monoclinic Ge3Si3Sn2 [#8], -1.2% uniaxial strain along [100] by PBEsol -> volume 24.2 Å³ per atom
PtS6TiZr, free-standing 2D crystal, +3% biaxial strain in its plane by GFN1-xTB (tight binding) (remark: doubtful) -> hole mass (harmonic mean over directions) 1.952 m_e
wurtzite BP [#186], +1.5% uniaxial strain along [11-20] by GFN1-xTB (tight binding) -> lowest optical phonon at the zone centre (negative if imaginary) 190.7 cm⁻¹
orthorhombic NbO6Pb2Sc [#38], -4.5% biaxial strain in the (100) plane by PBE -> theoretical band gap 2.57 eV; vs lab value: unstrained NbO6Pb2Sc (alloy, Pm-3m): band gap = 3.2 eV (optical absorption edge)
tetragonal N2NbV [#123] by PBEsol (remark: doubtful) -> magnetic moment 0.14 μB per atom
tetragonal Ca2F6Sr [#139], -2% biaxial strain in the (001) plane by PBE (remark: without LO-TO splitting) -> highest zone-center phonon 403 cm⁻¹
hexagonal S2Si [#194] by PBE+D3 -> volume 18.2 Å³ per atom; vs lab value: S2Si (I-42d): volume = 21.34 Å³/atom (diffraction)
monoclinic AsIn8P7 [#8], -1% biaxial strain in the (010) plane by PBE -> hole mass (harmonic mean over directions) 0.085 m_e, energy relative to the unstrained cell 2.005 meV/atom, mean in-plane stress, positive in tension -1.189 GPa